Calculations on neutral antisite Al on the Ga sublattice (AlGa) (site 1 of 2) in InGaAlAs3 (Pm) (24-atom cell, from the pure elements) with WC (remark: doubtful: it includes the strain energy of another functional's geometry) yield a formation energy of -0.31 eV.
With SevenNet-0+D3(BJ) (machine-learned potential), we obtain for tetragonal BaTiO3 a volume of 13.1 Å³/atom. As measured, it has a volume of 12.81 Å³/atom (298 K, diffraction).
With hybrid DFT (HSE06), we obtain for the (010) face of ordered Hf0.5Ti0.5O2 (Pc) (14.2 Å film) a calculated band gap of 4.33 eV. In experiments on Hf0.5Ti0.5O2 (orthorhombic, Pbcn), the optical gap is 3.42 eV (film, as deposited, indirect allowed transition, XPS Hf:Ti 0.48:0.52, optical absorption).
Calculations on the (110) face of TaAs (I4_1md) (3.6 Å film) with DFT (PBE) yield a surface energy of 1.73 J/m2.
Calculations on La5Sn3I (P63/mcm) with WC yield a calculated band gap of 0.00 eV.
Calculations on HfTiGeSi3 (C2) with DFT (PBE) yield a volume of 15.7 Å³/atom.
With DFT (PBEsol), we obtain for a freestanding sheet of MoSeTe (remark: doubtful) an electron affinity of 4.15 eV.
With optB88-vdW, we obtain for the (101) face of Zr2Ir (I4/mcm) (8.5 Å film) a work function of 3.34 eV.
Calculations on the (11-20) face of AlBNP (P3m1) (6.3 Å film) with DFT (PBEsol) yield an ionization potential of 5.30 eV.
Calculations on the (110) face of NaCl-type InTe (4.4 Å film) with DFT (LDA) (remark: doubtful) yield a density of states within about 0.2 eV of the Fermi level of 0.472 states/eV per atom.
Calculations on a sheet of Al2SeS (P3m1) (1 layer) with DFT (LDA) yield a formation energy of -0.79 eV/atom.
Calculations on the (110) surface of chalcopyrite ZnGeAs2 (I-42d) (10.2 Å film) with DFT (PBEsol) yield an ionization potential of 4.98 eV.